DFT results

Compound & Space group & System & Functional & Remark & Result & expt. \\
\hline
Rb2PdH6 & Fm-3m & +0.5% biaxial strain in the (001) plane & LDA+SOC & doubtful & me* 0.68 m_0 & - \\
Co2Mn2Y & I4/mmm & +0.5% biaxial strain parallel to (110) & MACE-MPA-0 (machine-learned potential) & - & strain-induced change in total energy 0.410 meV per atom; average in-plane stress (tensile positive) 0.851 GPa & - \\
AgSe8Y5 & I-4 & - & PBEsol & - & V/N 22 Å3/atom & - \\
D022 VAl3 & I4/mmm & +2% biaxial strain in the (110) plane & r2SCAN & - & a 3.771 angstrom; length of lattice vector c 8.400 angstrom; density 3.667 g cm⁻³; nearest-neighbor distance averaged over all atoms 2.634 angstrom; shortest Al–neighbor distance in the first coordination shell 2.634 angstrom; maximum distance from Al to its first-shell neighbors 2.822 angstrom & unstrained VAl3 (I4/mmm): a = 3.78, c = 8.321 Å (diffraction) \\